{"compound": "ScBr3", "space_group": "R-3c", "method": "r2SCAN+rVV10", "theoretical bandgap [eV]": 2.76, "observed": "ScBr3 (R-3): optical gap 3.5 eV (p to d band edge, approximate, optical absorption)"}
{"compound": "TaMo", "space_group": "Pm-3m", "method": "DFT (r2SCAN)", "theoretical bandgap [eV]": 0.00}
{"compound": "stishovite (SiO2)", "space_group": "P42/mnm", "method": "DD-RSH-CAM", "theoretical bandgap [eV]": 9.53, "observed": "optical gap 8.75 eV (single crystal, 290 K, optical absorption threshold)"}
{"compound": "LiLa3Y3Al3Se14", "space_group": "P1", "method": "evGW0", "theoretical bandgap [eV]": 3.76}
{"compound": "CaMg2Sb2", "space_group": "P-3m1", "method": "hybrid DFT (HSE06)", "theoretical bandgap [eV]": 1.35}
{"compound": "MgCd2Sb2", "space_group": "P-3m1", "method": "r2SCAN+rVV10", "theoretical bandgap [eV]": 0.00}
{"compound": "IrPt3Cu4As", "space_group": "Amm2", "method": "DFT (r2SCAN)", "theoretical bandgap [eV]": 0.00}
{"compound": "Sr10Au5Bi2Sb3", "space_group": "I4/mmm", "method": "hybrid DFT (HSE06)", "theoretical bandgap [eV]": 0.69}
{"compound": "Cs2RbCdGaTe4", "space_group": "P212121", "method": "hybrid DFT (HSE06)", "theoretical bandgap [eV]": 2.67}
{"compound": "LuB3O6", "space_group": "Ibam", "method": "hybrid DFT (HSE06)", "theoretical bandgap [eV]": 6.94}
{"compound": "LiBe2GaTe4", "space_group": "I-42m", "method": "hybrid DFT (HSE06)", "theoretical bandgap [eV]": 2.09}
{"compound": "Ba3La(BO3)3", "space_group": "R-3", "method": "PBE0", "theoretical bandgap [eV]": 6.83}
{"compound": "In6ReO12", "space_group": "R-3", "method": "hybrid DFT (HSE06)", "theoretical bandgap [eV]": 1.27}
{"compound": "ZrPd2Be3", "space_group": "P6/mmm", "method": "r2SCAN+rVV10", "theoretical bandgap [eV]": 0.00}
{"compound": "MgCdP4", "space_group": "Pc", "method": "DFT (r2SCAN)", "theoretical bandgap [eV]": 1.60}
{"compound": "TaCuSi", "space_group": "Pnma", "method": "DFT (r2SCAN)", "theoretical bandgap [eV]": 0.00}